Ca2AuInO4 [P4/mmm] was studied in LAK, where its DOS near EF (about ±0.2 eV) equals 0.148 states/eV per atom.
NbTiN2 [C2/m, No. 12] (-0.75% [010] uniaxial strain) was studied in PET-MAD-S 1.6 (machine-learned potential), where its elastic strain energy equals 0.575 meV/atom and its uniaxial stress (tension positive) equals -2.358 GPa.
A sheet of GeBi2S2Te2 (+1.5% biaxial strain in its plane) was studied in rSCAN (remark: doubtful), where its E_vac − E_CBM equals 5.4 eV.
ordered GeS0.5Se0.5 [Pmn21, No. 31] ((010) biaxial strain, ε = -1.5%) was studied in rev-vdW-DF2, where its longest center-to-vertex distance in the Ge coordination polyhedron equals 2.611 Å and its εzz (z normal to the (010) plane) equals 0.466 %.
RbFe2O6 [Fd-3m] was studied in PET-OMat-S (machine-learned potential), where its polycrystalline P-wave velocity equals 5.849 km/s, its transverse sound velocity vt of the polycrystalline aggregate equals 3.509 km/s and its θD from the mean sound velocity equals 485.0 K.
HfTaSi [Ima2] was studied in PET-OMAD-S (machine-learned potential) (remark: without LO-TO splitting), where its top zone-centre optical mode equals 376 1/cm.
Within PBEsol, SiO2 [I4/mmm, No. 139] (under 12 GPa) is found to have a relative volume change of -7.891 %.
MoTaSi2 [R-3m, No. 166] was studied in PBE, where its DOS near EF (about ±0.2 eV) equals 0.911 states/eV per atom and its avg. Fermi velocity vF equals 3.652 10⁵ m/s.
Within LDA, RuSe2 [P-3m1, No. 164] is found to have a DOS near EF (about ±0.2 eV) of 1.174 states/eV per atom, an avg. Fermi velocity vF of 3.074 10⁵ m/s, an E − E_pyrite of 330.5 meV/atom, a Voigt–Reuss–Hill shear modulus of 19.64 GPa and a Young's modulus (Voigt–Reuss–Hill average) of 54.48 GPa.
Experimentally, As (R-3m) has a volume of 21.53 Å³/atom (diffraction). Within WC, gray As [R-3m, No. 166] is found to have a V/N of 21 Å³/atom.
GaSc5N6 [P4/mmm, No. 123] ((001) biaxial strain, ε = +1%) was studied in PBEsol, where its calculated E_gap equals 0.0 eV.
Within PBEsol, PbZrBa2O6 [Fm-3m, No. 225] ((111) biaxial strain, ε = +0.75%) (remark: doubtful) is found to have a directionally averaged hole effective mass (harmonic mean) of 1.261 mₑ.
When SiC (P63mc) is measured, the density is 3.22 g/cm³ (4H, 298 K, from lattice parameters) and a = 3.08 Å (4H, may contain about 1 at% Al, X-ray diffraction). Within PBEsol, 4H-SiC (starting from the P63mc structure) is found to have a volumetric mass density of 3.223 g/cm³, an average nearest-neighbor distance ⟨dNN⟩ of 1.884 Å, an a-axis length of 3.078 Å, a c-axis length of 10.07 Å and a minimum Si–neighbor distance d_min of 1.883 Å.
CuAu-ordered In0.5Ga0.5Sb was studied in r2SCAN, where its relative energy E_rel (reference: C222 structure) equals -236.1 meV/atom.
Within PET-OMAD-S+D3(BJ) (machine-learned potential), HfZrSe4 [P-3m1] (-1% biaxial strain in the (0001) plane) is found to have a V/N of 22 Å³/atom.
Within r2SCAN, ordered Ga0.5Al0.5N [P3m1, No. 156] is found to have a V/N of 11 Å³/atom.